[optB86b-vdW] Na3MnCAsO7 [#11]: max. atomic spin moment ms = 4.452 Bohr magnetons
[DFT (PBE)] bismuth iodide, nanosheet: heat of formation = -0.64 eV atom⁻¹
[DFT (PBEsol)] Co3Pd [Imm2], (100) surface, 5.1 Å film: D(E) averaged from about 0.2 eV below to about 0.2 eV above EF = 1.249 states/eV per atom, spin polarisation of the electronic states near the Fermi level = -74.06 %, max. atomic spin moment ms = 1.998 Bohr magnetons
[GFN1-xTB (tight binding)] BAs, neutral As-on-B antisite in a sheet, 32-atom cell: calculated widest gap in the density of states around EF = 0.777 eV, calculated energy separation between the highest filled and lowest empty states = 0.777 eV
[DFT (PBEsol)] BFN [#123] (remark: not the ground state): elastic modulus C13 = 87.01 GPa, elastic modulus C33 = 150.7 GPa, elastic modulus C44 = 95.30 GPa, max. atomic spin moment ms = 3.292 Bohr magnetons, Hill-averaged Poisson ratio = 0.233
[DFT (PBE)] Ga3Al3N5P [#156]: D(E) averaged from about 0.4 eV below to about 0.4 eV above EF = 0.060 states/eV per atom
[DFT (PBEsol)] Ni3Fe [#139]: net spin moment = 1.17 μ_B/atom; vs experiment: Ni3Fe (Pm-3m): saturation moment per atom 1.183 μB (magnetic induction)
[DFT (PBE)] Cd3ZnSe2S2 [#25]: cell volume per atom = 26.2 A^3/atom